Computed values

compound, symmetry, system, functional, remark, result, measured
CaSi, Cmcm, "interstitial Si, in an open site, not as a dumbbell, lowest such form found", r²SCAN, -, relaxation volume V_rel calculated with a supercell of 96 lattice sites 29.0 Å3, -
HF-aided reaction of SiF₃-N(SiH₃)₂ (SiN cluster model) with liquid water to break the Si-N bond, -, "3 extra explicit H2O, [etchant] = 1 M, associative pathway", PBE0-D3(BJ)/SMD//B3LYP-D4, this method missed its lab check; a structure keeps a stray imaginary mode; ωB97M-V's Si-N barriers are far below those from measured etch rates, "free energy of activation ΔG_act (25 °C, max. rise from reactants or any prior minimum) 66.6 kJ/mol; log₁₀(k_TST/s⁻¹) per bond (25 °C, [etchant] = 1 M) 1.1", -
α-cristobalite SiO2(101) with 4.9 single silanols per nm², -, "O atom (in C4H9AlO; bonded to C and Al; accepting an H bond from O) of the adsorbed product of the step O-AlMe(OiPr)* + H → O-Al(OiPr)(CH2)* + H2 (earlier: AlMe2(OiPr) monomer binds at O-H and loses Me as CH4), coverage 0.61 per nm²", r²SCAN ΔSCF on r²SCAN+rVV10 geometries, not checked against measurements; the product may have lower forms, O 1s core-electron binding energy shift (ΔCEBE) from O bonded to both C and Al in an isolated (CH3)2AlOCH(CH3)2 molecule -0.01 eV; initial-state part of the O 1s shift (relative to O bonded to C and Al in gaseous AlMe2(OiPr)) 0.60 eV; final-state (screening) part of the O 1s shift (relative to O bonded to C and Al in gaseous AlMe2(OiPr)) -0.61 eV, -
InGaZnO₄ in the amorphous state, -, "O atom (bonded to 2 In, 1 Ga and 1 Zn at 1.88 to 2.19 Å), non-defective cell, melt-quench realization 2", HSE06 on r²SCAN geometries, such values missed their lab check; a learned potential made the glass, ¹⁷O quadrupolar coupling constant C_Q 2.60 MHz, -
"freestanding (101)-oriented HfO₂ thin film 8 cation layers thick, cut from the ferroelectric orthorhombic Pca2_1 phase", -, "polar axis: c, cell area: 36 Å², adsorbed H₂O: 1 per face, H⁺ moved from positive to negative face: 1", r²SCAN+rVV10, not checked against measurements, mean cation–anion bond length in cation layer 1 (numbered from the positively polarized face) 2.071 Å; mean cation–anion bond length in cation layer 2 (numbered from the positively polarized face) 2.159 Å; mean cation–anion bond length in cation layer 3 (numbered from the positively polarized face) 2.141 Å; mean cation–anion bond length in cation layer 4 (numbered from the positively polarized face) 2.133 Å; mean cation–anion bond length in cation layer 5 (numbered from the positively polarized face) 2.132 Å; mean cation–anion bond length in cation layer 6 (numbered from the positively polarized face) 2.131 Å, -
"N-doped amorphous In-Zn-O (one N_O, In:Zn = 1:3)", -, "where the host O atom was bonded to In at 2.08, 2.11 and 2.35 Å and to Zn at 2.15 Å", r²SCAN, "a learned potential made the glass; not checked against measurements, and a related check on crystals missed; one site in one model", "O-vacancy filling reaction energy vs. ½N₂ (q_empty = 0, q_filled = -1, EF at CBM, favorable below zero) 1.60 eV; O-vacancy filling reaction energy vs. ½N₂ (q_empty = +2, q_filled = -1, EF at CBM, favorable below zero) 2.56 eV", -
C14 Laves phase Na₂K, -, -, r²SCAN, "a lower, magnetic state may exist", lattice parameter a 7.480 Å; unit-cell parameter c 12.224 Å, "a = 7.49, c = 12.29 Å (diffraction)"
aqueous [Al(C7H3NO4)(H2O)3]⁺, -, "octahedral, singlet, ligand bound by 2 carboxyl O and 1 ring N; ligand, in any protonation state: dipicolinate", ωB97M-V/SMD//B3LYP-D4 with no outer waters, -, highest occupied molecular orbital (HOMO) energy -10.393 eV; lowest unoccupied MO energy (orbital may be spatially diffuse) -0.156 eV; implicit solvation energy -429.5 kJ/mol; dipole moment relative to the centre of mass 11.20 D, -
ZrO₂ in the monoclinic P21/c phase with cation-site fractions of 6.25% Al and 6.25% Gd and a compensating O-site vacancy fraction of 3.12%, -, "unstressed, disorder represented by a single Zr₂₈Al₂Gd₂O₆₂ quasirandom cell", r²SCAN+rVV10, not checked against measurements; a more distorted form of the stress-free polar phase is lower, ΔE vs. Pca2_1 -33.5 meV per formula unit, -
amorphous oxide of In and Zn in the atomic ratio 1:2, -, "In atom (bonded to 4 O and 1 H; to 5 O without the defect; 1.92 Å from the defect) at an O vacancy holding one H (charge +1; as H on metal; the missing O was bonded to 1 In and 2 Zn; nearest metals Zn at 1.9 Å, In at 2.0 Å, Zn at 2.0 Å, In at 3.2 Å and Zn at 3.3 Å)", r²SCAN, "such values missed their lab check, which had only other elements; a learned potential made the glass", ¹¹⁵In nuclear quadrupole coupling constant (C_Q) 175 MHz; asymmetry parameter of the nuclear quadrupole interaction 0.82, -
bare Si(100)-p(2×2) surface with asymmetric dimers, -, "one impact of a neutral 50 eV Ar atom, incident at 55° from the normal, on a line that passes 0.80 Å from Si at the top and 1.31 Å from Si 1.4 Å below the top, slab at 0 K, at the moment of the greatest force on the projectile", r²SCAN molecular dynamics, "one trajectory, not a mean", "force experienced by the projectile 49.9 eV/Å; distance between the projectile and the nearest Si atom 1.45 Å; vertical distance of the projectile below the host's top atom (negative above it) -1.11 Å; E_kin,proj 31.73 eV", -
amorphous oxide of Ga and Zn in the atomic ratio 1:2, -, "Zn atom (bonded to 5 O; to 4 O without the defect; 2.55 Å from the defect) at interstitial H (charge +1; as a hydroxyl; nearest metals Zn at 2.5 Å, Zn at 2.5 Å, Zn at 2.7 Å, Zn at 2.9 Å and Zn at 3.2 Å)", LAK on r²SCAN geometries, such values missed their lab check; a learned potential made the glass; includes a lasting rearrangement of the glass, ⁶⁷Zn quadrupole coupling constant (C_Q) -18.9 MHz, -
BaZrO₃ perovskite, -, "(110) film at -2% biaxial strain, space group Imma, pseudocubic axes a ≤ b, single domain at 0 K and fixed strain", r²SCAN+rVV10 with PBEsol's Born charges and ε∞, not checked against measurements, effective out-of-plane k value over ±1 MV/cm 43.2; P(1 MV/cm) − P(0) along the film normal 3.73 μC/cm2; energy stored per unit volume at a through-thickness field of 1 MV/cm 1.83 J/cm³, -
gas-phase reaction MgCp(iPr) → MgCp + iPr, -, -, ωB97M-V//PBE0-D3(BJ), not checked against measurements, enthalpy of bond dissociation at 298 K 227.4 kJ/mol; ΔGr at 298 K and 1 bar 181 kJ/mol; ΔGr at 500 K and 1 bar 147 kJ/mol; ΔGr at 700 K and 1 bar 114 kJ/mol, -
hexafluorobutadiene adsorbed on bare AlN(10-10), -, "coverage 1.08 per nm², reacted: split into 3 × F (on Al) and C4F3 (on Al and N), 3 C-F bonds opened", RPBE-D3//r²SCAN+rVV10, not checked against measurements; other products may be lower, reactive adsorption energy from the gas (negative if exothermic) -8.93 eV, -
Pt(111) with adsorbed HCHO, -, -, rev-vdW-DF2, -, "shortest interfacial C–Pt bond, adsorbate C to surface Pt 2.07 Å; shortest interfacial O–Pt bond, adsorbate O to surface Pt 2.20 Å; internal C-H bond length of the adsorbate 1.10 Å; internal C-O bond length of the adsorbate 1.39 Å", -
gas-phase dissociative electron attachment e⁻ + Ru(allyl)I(CO)3 → Ru(allyl)(CO)3⁻ + I, -, -, ωB97M-V//ωB97X-D3(BJ), not checked against measurements, thermodynamic energy threshold E_thr at 0 K 0.49 eV, -
zinc-blende InP, F-43m, "point defect Ir_In, net magnetization 0 μB (q = +2), 1 μB (q = +1)", HISS, "such barriers missed their lab check, and real ones can be far lower", "Marcus electron-capture barrier, q = +2 1.58 eV; classical barrier for hole capture at charge state +1 (configuration-coordinate diagram) 0.03 eV; hole capture barrier from Marcus theory (initial charge state +1) 0.02 eV", -
isolated neutral Nb–Cs atom pair, -, "classical trajectories on the repulsive branch of the lowest potential curve found, at the stated c.m. energy", scalar-relativistic CCSD(T), "not checked against measurements; less sure, as one determinant describes the pair poorly", transport cross section at 100 eV 5.83 Å²; transport cross section at 300 eV 3.65 Å²; transport cross section at 1000 eV 1.96 Å²; transport cross section at 3000 eV 1.05 Å², -
Mo, Im-3m, "cobalt as a solute on the (110) face, unreconstructed vicinal (5 4 -1) surface, steps along [1-11], terrace width 11.5 Å, one Co per 8.1 Å of step length, Co adatom at a terrace site", GGA-PBEsol, -, μ(Co) 0.2 Bohr magnetons, -
gaseous GeMeEt⁻, -, "doublet, anion of: ethyl(methyl)germanium", ωB97X-D3(BJ), -, stockholder (Hirshfeld) charge on Ge -0.35 e; methyl ligand Hirshfeld charge q(Me) -0.31 e; total Hirshfeld charge of the C₂H₅ ligand -0.34 e; Hirshfeld spin density on Ge 0.82; spin population on the CH₃ ligand from Hirshfeld analysis 0.08; Hirshfeld spin on the Et ligand 0.10, -
F_O in amorphous In-Ga-Zn-O (In:Ga:Zn = 1:2:1), -, O site originally coordinated by two Ga at 1.84 and 1.87 Å and one Zn at 2.33 Å, r²SCAN, a learned potential made the glass; not checked against measurements; one site in one model; in a larger cell the conduction band may take its electrons; includes a lasting rearrangement of the glass, (+/-) defect level below the bottom of the conduction band -0.89 eV, -
interstitial H in a non-crystalline In-Ga-Zn mixed oxide (In:Ga:Zn = 1:4:1 by moles of metal), -, "174-atom supercell, sample 8, EF at the CBM, referenced to ½H₂", HSE06 (relaxed in HSE06), a learned potential made the glass; not checked against measurements; includes a lasting rearrangement of the glass, formation energy of the charge -1 defect at its most stable site as an OH group with two electrons trapped alongside -0.20 eV, -
gas-phase reaction GeF(OH)3 → GeF(OH)2 + OH, -, -, a collision-limit estimate on ωB97M-V//PBE0-D3(BJ), not checked against measurements, upper limit of log10 k∞ (k∞ in s⁻¹) at 200 °C -29.5; upper limit of log10 k∞ (k∞ in s⁻¹) at 300 °C -21.3; upper limit of log10 k∞ (k∞ in s⁻¹) at 400 °C -15.5, -
pristine TiN(100) surface, -, "etch step SF6(g) → 2 F (each on 1 Ti) + SF4 (on 1 Ti), where the SF4 is held only through its F, with no bond from its S to the surface (SF6 breaking its S-F bond), in-plane supercell area: 1.16 nm2", RPBE//r²SCAN+rVV10, not checked against measurements, reaction energy with the separated reactants as the zero of energy -4.93 eV, -
amorphous Ta2O5 with 4.7 OH per nm², -, "tricarbonyl(trimethylenemethane)ruthenium adsorbed on a full inhibitor layer of acetylacetone (enol) (bound by Hacac + OH* → C5H7O2* + H2O; 3.1 per nm²), less one molecule per cell,, 1.27 nm² cell, gas at 10 Pa", transition-state theory on ωB97M-V//r²SCAN+rVV10, not checked against measurements; one patch of a glass that a learned potential made; the slab has a lower form; with estimated vibrations, "log10 θ_mol,eq (fractional, non-reactive) at 250 °C -6.0", -
beta-Ga2O3, C2/m, "interstitial H next to interstitial H, charge 0, Cs symmetry, local vibrational mode: the 3rd highest of 4, mainly a rattling of the whole H2 molecule", PBEsol at r²SCAN's lattice, the structure may be metastable in r2SCAN, harmonic wavenumber ν̃ 922 cm⁻¹, -
gaseous GaMe2Ph, -, name: dimethyl(phenyl)gallium, ωB97X-D3(BJ), -, stockholder (Hirshfeld) charge on Ga 0.51 e; Hirshfeld fragment charge per coordinated methyl group -0.17 e; Hirshfeld charge on the phenyl ligand -0.18 e, -
reaction Ru(chd)* + O* → Ru(cyclo[CH2CHCHCHCHCH])* + OH* on Ru(10-15), -, "chd: 1,3-cyclohexadiene", rev-vdW-DF2, this method puts whole depositions too far uphill, "reaction energy relative to isolated adsorbed species, without coadsorbate interactions -0.03 eV", -
Al₂Cu, I4/mcm, "Al vacancy (V_Al) diffusion, self-diffusion, element-rich limits from the pure elements or the onset of spontaneous vacancy formation, other compounds neglected", r²SCAN, this method missed its lab check; diffusion in real samples may be far faster, "activation energy of diffusion with equilibrium vacancies, Cu-rich 1.64 eV; activation energy of diffusion with equilibrium vacancies, Al-rich 1.88 eV", -
gaseous Sc(OMe)2, -, name: dimethoxoscandium, CCSD(T)//ωB97X-D3(BJ), not checked against measurements, vertical IE 5.85 eV; adiabatic ionization energy 5.75 eV; electron affinity (vertical) 0.75 eV; adiabatic electron affinity EA_ad 0.82 eV; vertical electron detachment energy of the anion 0.83 eV, -
Al(CH₃)₃F* fragmentation step giving Al(CH₃)₂F* + CH₃* on an IrAl(110) slab with an Al/Ir mixed termination, -, -, optB88-vdW//rev-vdW-DF2, this method puts whole depositions too far uphill, "reaction energy relative to isolated adsorbed species, without coadsorbate interactions -0.55 eV", -